GGA-PBEsol run on ordered K0.5Li0.5 in Pm-3m finished: density = 0.860 g/cm³, mean distance to the nearest neighbour = 3.865 Å, mean distance from K to its 8 nearest neighbours = 3.865 Å, mean distance from Li to its 8 nearest neighbours = 3.865 Å
GGA-PBEsol run on beta-magnesium arsenide finished: density = 3.520 g/cm³, mean distance to the nearest neighbour = 2.665 Å, lattice constant a = 4.261 Å, lattice constant c = 6.684 Å, mean distance from the As site to its 7 nearest neighbours = 2.753 Å; vs experimental value: a = 4.264, c = 6.738 Å (La2O3 type); Mg3As2 (Mn2O3 type, Ia-3): density 3.148 g/cm³
GGA-PBEsol run on ordered YZn0.5Hg0.5 in Fm-3m finished: density = 7.873 g/cm³, mean distance to the nearest neighbour = 3.121 Å, lattice constant a = 7.207 Å, mean distance from Zn to its 8 nearest neighbours = 3.121 Å, mean distance from Hg to its 8 nearest neighbours = 3.121 Å
GGA-PBEsol run on TiAl3-type InPd3 finished: density = 11.51 g/cm³, mean distance to the nearest neighbour = 2.772 Å, lattice constant a = 4.091 Å, lattice constant c = 7.483 Å, mean distance from the In site to its 12 nearest neighbours = 2.812 Å; vs experimental value: a = 4.1, c = 7.476 Å